First-principles data

Formula	Space group	Case	Method	Remark	Result	expt.
scandium nickel germanide ScNi2Ge	P63/mmc	(11-20) face	DFT (r2SCAN)	-	adsorption energy of O by r2SCAN -1.955 eV	-
CdV2O6	Pbcn	-	r2SCAN+rVV10	-	bulk modulus 141 GPa	-
SnSr2Se3F2	Pnma	-	DFT (r2SCAN)	-	volume 23.0 Å³ per atom	volume = 22.67 Å³/atom (diffraction)
GaAl4Sb5	Imm2	-	the study of doping limits (r2SCAN, against HSE06's band edges)	-	n-type doping limit below the conduction-band bottom 0.01 eV; p-type doping limit above the valence-band top -0.56 eV	-
lead tin telluride PbSnTe2	R-3m	-	r2SCAN+rVV10	-	bulk modulus 46 GPa	-
CaZn(CO3)2	R-3	(10-14) surface	DFT (r2SCAN)	-	ionization energy 6.50 eV	-
Pt-Cd-Ga compound Pt3Cd2Ga	R-3m	-	DFT (r2SCAN)	-	volume 17.1 Å³ per atom	-
Sm2Se2S	Cmcm	-	r2SCAN+rVV10	-	shear modulus 34 GPa; Young's modulus 90 GPa	-
niobium aluminum carbide Nb3AlC2	P63/mmc	(10-12) face	DFT (r2SCAN)	-	work function 3.54 eV	-
zinc beryllium oxide ZnBeO2	I-42d	-	a search for surface states (r2SCAN)	may differ on a face or cut of like energy	theoretical reach of empty surface states into the gap 0.00 eV; theoretical reach of filled surface states into the gap 0.10 eV; theoretical part of the gap that surface states fill 0.10 eV	-
Sc-Mg compound ScMg5	Cmmm	-	DFT (r2SCAN)	-	density 2.02 g/cm³; energy above competing phases 8 meV/atom; cohesive energy 2.11 eV/atom; states at Fermi level 0.53 per eV per atom	-
gallium bismuth arsenide Ga4Bi3As	I-42m	-	r2SCAN+rVV10	-	magnetic moment 0.00 μB per atom	-